Au$_{2}$Ag$_{7}$InSn$_{2}$ (#156)
functional: r2SCAN+SOC
mean density of states in a window of roughly ±0.4 eV centred on E$_{F}$: 0.296 states/eV per atom

HfFeIr$_{2}$Co$_{2}$Ga$_{2}$ (#115), neutral V$_{\mathrm{Hf}}$, 32 atoms per supercell
functional: PBEsol
mean density of states in a window of roughly ±0.4 eV centred on E$_{F}$: 0.640 states/eV per atom
electron spin polarization in an energy window around E$_{F}$: -37.52 %
total magnetic moment per cell: 18.5 μB
largest on-site spin moment: 2.773 μB

manganese diboride (#191)
functional: LDA
remark: not the ground state
mean density of states in a window of roughly ±0.4 eV centred on E$_{F}$: 0.413 states/eV per atom
electron spin polarization in an energy window around E$_{F}$: -5.40 %
largest on-site spin moment: 1.601 μB
expt.: ordered moment = 2.6 μB (powder, for Mn, neutron diffraction)

Y$_{4}$InSnC$_{2}$ (#187), neutral Sn$_{\mathrm{i}}$, 32 atoms per supercell
functional: r²SCAN
mean density of states in a window of roughly ±0.4 eV centred on E$_{F}$: 0.349 states/eV per atom

MoSiGe (#107)
functional: HSE06
mean density of states in a window of roughly ±0.4 eV centred on E$_{F}$: 0.074 states/eV per atom

La$_{2}$IrRhP$_{2}$O$_{2}$ (#115), Mn$_{\mathrm{Rh}}$, 1 in every 4 substituted
functional: HSE06
mean density of states in a window of roughly ±0.4 eV centred on E$_{F}$: 0.175 states/eV per atom

SrLaTi2O6 (I-42m), neutral Ti vacancy, 40-atom cell
functional: PBEsol
mean density of states in a window of roughly ±0.4 eV centred on E$_{F}$: 0.000 states/eV per atom

HfPt$_{9}$Sn$_{2}$ (#123), neutral V$_{\mathrm{Pt}}$ (site 2 of 4), 24 atoms per supercell
functional: PBEsol
remark: doubtful: the average over energy may be far from the value at the Fermi level itself, and can even change the other way
mean density of states in a window of roughly ±0.4 eV centred on E$_{F}$: 0.329 states/eV per atom

NbPtCu (#187), neutral V$_{\mathrm{Nb}}$, 36 atoms per supercell
functional: HSE12s
mean density of states in a window of roughly ±0.4 eV centred on E$_{F}$: 0.540 states/eV per atom

MgCu$_{2}$Zn$_{4}$ (#139), Ga$_{\mathrm{Mg}}$, 1 in every 4 substituted
functional: HSE06
mean density of states in a window of roughly ±0.4 eV centred on E$_{F}$: 0.271 states/eV per atom

SiSn (Fmmm), neutral Li interstitial, 48-atom cell
functional: HSE06
mean density of states in a window of roughly ±0.4 eV centred on E$_{F}$: 0.145 states/eV per atom

Mn$_{4}$Co$_{5}$Ni (#123), neutral V$_{\mathrm{Ni}}$, 40 atoms per supercell
functional: r2SCAN+rVV10
mean density of states in a window of roughly ±0.4 eV centred on E$_{F}$: 0.880 states/eV per atom
electron spin polarization in an energy window around E$_{F}$: 12.27 %
total magnetic moment per cell: 79.44 μB
largest on-site spin moment: 3.299 μB

La$_{2}$NTe (#66), Se$_{\mathrm{Te}}$, 1 in every 8 substituted
functional: PBEsol
mean density of states in a window of roughly ±0.4 eV centred on E$_{F}$: 0.543 states/eV per atom

WPt$_{2}$ (#71), Sn$_{\mathrm{W}}$, 1 in every 9 substituted
functional: r2SCAN+SOC
mean density of states in a window of roughly ±0.4 eV centred on E$_{F}$: 0.491 states/eV per atom

CuAu$_{2}$Te$_{4}$ (#12), Br$_{\mathrm{Te}}$ (7-fold site), 1 in every 16 substituted
functional: GAM
mean density of states in a window of roughly ±0.4 eV centred on E$_{F}$: 0.491 states/eV per atom

Sn$_{2}$Ge$_{3}$ (#12), B$_{\mathrm{Ge}}$ (site 2 of 3), 1 in every 18 substituted
functional: r²SCAN
mean density of states in a window of roughly ±0.4 eV centred on E$_{F}$: 0.120 states/eV per atom

TaIrCo$_{6}$ (#123), Ni$_{\mathrm{Ir}}$, 1 in every 4 substituted
functional: r2SCAN+rVV10
mean density of states in a window of roughly ±0.4 eV centred on E$_{F}$: 0.819 states/eV per atom
electron spin polarization in an energy window around E$_{F}$: -57.05 %
total magnetic moment per cell: 35.11 μB
largest on-site spin moment: 1.824 μB

Sn$_{5}$Si$_{2}$Ge$_{7}$ (#160), neutral V$_{\mathrm{Ge}}$ (site 2 of 7), 42 atoms per supercell
functional: rev-vdW-DF2
remark: doubtful: a label or description may not fit the structure that was computed
mean density of states in a window of roughly ±0.4 eV centred on E$_{F}$: 0.211 states/eV per atom

MgIrP (#62)
functional: r²SCAN
mean density of states in a window of roughly ±0.4 eV centred on E$_{F}$: 0.298 states/eV per atom

Zr$_{3}$CN$_{2}$ (#187), Mo$_{\mathrm{Zr}}$ (site 2 of 4), Mo doping level: 16.7%
functional: SCAN
mean density of states in a window of roughly ±0.4 eV centred on E$_{F}$: 0.335 states/eV per atom

ZrTi$_{2}$TaN$_{4}$ (#10), C$_{\mathrm{N}}$ (next to 2 Ta, 3 Ti and 1 Zr), 1 in every 16 substituted
functional: HSE06
mean density of states in a window of roughly ±0.4 eV centred on E$_{F}$: 0.297 states/eV per atom

Ga$_{3}$Al$_{2}$P$_{3}$Sb$_{2}$ (#160), Se$_{\mathrm{Sb}}$ (next to 4 Ga), 1 in every 8 substituted
functional: LDA
mean density of states in a window of roughly ±0.4 eV centred on E$_{F}$: 0.156 states/eV per atom

NiAgS$_{4}$ (#13), neutral V$_{\mathrm{S}}$ (site 2 of 2), 24 atoms per supercell
functional: r²SCAN
mean density of states in a window of roughly ±0.4 eV centred on E$_{F}$: 0.453 states/eV per atom

AlB2-type scandium diboride (#191), Pb$_{\mathrm{Sc}}$, 1 in every 8 substituted
functional: HSE06
mean density of states in a window of roughly ±0.4 eV centred on E$_{F}$: 0.257 states/eV per atom